{"formula": "orthorhombic Ca2Ge", "xc": "revPBE", "E_form [eV/atom]": -0.6}
{"formula": "CdI2-type MgI2", "sg": "P-3m1", "xc": "OFR2", "mean atomic volume [Å³ per atom]": 34, "experiment": "volume = 34.18 Å³/atom (150 K, diffraction)"}
{"formula": "orthorhombic InI", "sg": "Cmcm", "xc": "PBE0", "static ε_r": 40, "experiment": "static permittivity = 26 (orthorhombic, 298 K)"}
{"formula": "orthorhombic VMgLiO4", "sg": "Cmcm", "xc": "PBE0", "ε_inf": 3.25}
{"formula": "NbFeSb", "sg": "F-43m", "xc": "vdW-DF-cx", "cell length a [angstrom]": 5.900, "experiment": "a = 5.949 Å (polycrystal, 95.1% dense, X-ray diffraction)"}
{"formula": "zinc-blende AlP", "xc": "r²SCAN", "shear wave velocity [km s⁻¹]": 4.70, "Debye temp. [K]": 564, "experiment": "Debye temperature = 687 K (300 K)"}
{"formula": "cubic Mo2Hf", "sg": "Fd-3m", "xc": "rev-vdW-DF2", "magnetic moment [μ_B/atom]": 0.0}
{"formula": "Bi2MoO6", "sg": "P21/c", "xc": "HSE06", "E_form [eV/atom]": -1.6}